monoclinic AlZnCu4 in C2/m, -0.75% biaxial strain in the (100) plane by r²SCAN (remark: doubtful: it relaxed to a cell whose proportions differ from the given one's by over 8%; without LO-TO splitting) → top optical phonon 318 cm⁻¹
orthorhombic Th2HgMgN4 in Pmm2 by GGA-PBEsol (remark: without LO-TO splitting) → top optical phonon 548 cm⁻¹
tetragonal NbTiGe2As2 in P4mm by GGA-PBEsol (remark: without LO-TO splitting) → top optical phonon 301 cm⁻¹
cubic AuRhNb6 in Pm-3 by GGA-PBEsol (remark: without LO-TO splitting) → top optical phonon 283 cm⁻¹
rhombohedral ordered GaP0.5Sb0.5 in R3m, +2.4% biaxial strain in the (0001) plane, other dimensions held by r²SCAN (remark: without LO-TO splitting) → top optical phonon 344 cm⁻¹
triclinic NS2O in P-1, at 2 GPa by r2SCAN+D3(BJ) (remark: without LO-TO splitting) → top optical phonon 1194 cm⁻¹
trigonal Ru2Nb3HfN6 in P3m1 by PET-OMAD-S (machine-learned potential) (remark: without LO-TO splitting) → top optical phonon 637 cm⁻¹
15R-ZnS in R3m, -1.5% uniaxial strain along [1-100] by r²SCAN (remark: without LO-TO splitting) → top optical phonon 343 cm⁻¹ [measured: unstrained ZnS (F-43m): highest zone-centre phonon = 276.9 cm⁻¹ (inelastic neutron scattering at room temperature)]